| formula | symmetry | method | result | experiment |
|---|---|---|---|---|
| Mg2RuSn | F-43m, No. 216 | r2SCAN meta-GGA | volume 17 A^3/atom | - |
| L12 ScAl3 | Pm-3m | r²SCAN, from the optical spectrum | Drude plasma energy ħω_p 5.91 eV | - |
| alpha-AlLiO2 | - | r2SCAN meta-GGA | volume 8 A^3/atom | AlLiO2 (P41212): volume = 10.43 Å³/atom (345 K, diffraction) |
| AgAlTe4Zn2(103) | I-4, No. 82 | r2SCAN meta-GGA | γ_surf 0.4 J m-2 | - |